DFT results

Formula & Space group & Case & Method & Remark & Result & expt. \\
\hline
AsSbSeTe$_2$ & #44 & - & PET-MAD-S 1.6 (machine-learned potential) & without LO-TO splitting & highest Γ-point phonon frequency 181 cm^-1 & - \\
Mn3GaN & P4/mmm & +3% biaxial strain in the (001) plane & DFT (PBEsol) & not the ground state; doubtful: the cells may be in different spin or electronic states, so their differences needn't come from the stated change & lattice parameter c 3.685 Å; crystal density 7.525 g/cm3; average nearest-neighbor distance 2.042 Å; shortest bond length from Ga to its first coordination sphere 2.666 Å; strain perpendicular to the (001) plane -1.229 % & - \\
AlGaInAs$_3$ & #186 & - & PET-OMat-S (machine-learned potential) & - & softest optical mode frequency at q = 0 (negative if unstable) 30.75 cm^-1 & - \\
ZrSSe & #156 & - & hybrid DFT (HSE06) & - & computed minimum direct energy gap 2.003 eV & - \\
ZnPbS$_2$ & #187 & pressure: 0.5 GPa & rev-vdW-DF2 & - & lattice parameter a 3.874 Å; lattice parameter c 16.89 Å; crystal density 5.092 g/cm3; average nearest-neighbor distance 2.462 Å; shortest bond length from Zn to its first coordination sphere 2.240 Å; largest Zn–ligand distance in the first coordination shell 2.240 Å & - \\
TiSiO$_4$ (titanium orthosilicate) & #65 & - & DFT (PBEsol) & without LO-TO splitting & highest Γ-point phonon frequency 849 cm^-1 & - \\
Mn$_{12}$Dy$_2$P$_7$ & #174 & - & DFT (PBE) & - & lattice parameter a 9.278 Å; lattice parameter c 3.599 Å & - \\
Ba2ZrHfO6 & P4/mmm & started as P4/mmm & MACE-MPA-0 (machine-learned potential) & - & V/N 15.1 A^3/atom & - \\
HgMgSeTe & R3m & - & hybrid DFT (HSE06) & - & computed energy gap 1.03 eV & - \\
rutile vanadium dioxide & - & under uniaxial strain of +1.2% in the [001] direction & DFT (PBEsol) & - & V/N 9.7 A^3/atom & unstrained VO2 (P42/mnm): volume = 9.77 Å³/atom (diffraction) \\
PbYPS & #123 & under biaxial strain of -4.5% in the (001) plane & PW91 & - & D(E) averaged from about 0.2 eV below to about 0.2 eV above E$_F$ 0.054 states/eV per atom; E$_{strained}$ − E$_{unstrained}$ 70.67 meV atom⁻¹; avg. in-plane stress (+ = tension) -11.25 GPa & - \\
Ca2TiMnO6 & P4/mmm & - & PET-OMat-S (machine-learned potential) & without LO-TO splitting & highest Γ-point phonon frequency 790 cm^-1 & - \\
Cu$_2$ClBr & #156 & - & GFN1-xTB (tight binding) & without LO-TO splitting & highest Γ-point phonon frequency 252 cm^-1 & - \\
BiPN$_2$F$_2$ & - & free-standing 2D crystal & HSE06+D3(BJ) & - & ionization potential (IP) 6.04 eV & - \\
PbSiCl$_6$ & #149 & applied [11$\bar{2}$0]–[0001] shear of +2.25% & MACE-MPA-0+D3(BJ) (machine-learned potential) & - & E$_{strained}$ − E$_{unstrained}$ 0.046 meV atom⁻¹; shearing stress 0.020 GPa & - \\
InSc$_2$N$_3$ & #71 & - & MACE-MPA-0 (machine-learned potential) & - & softest optical mode frequency at q = 0 (negative if unstable) 130.9 cm^-1 & - \\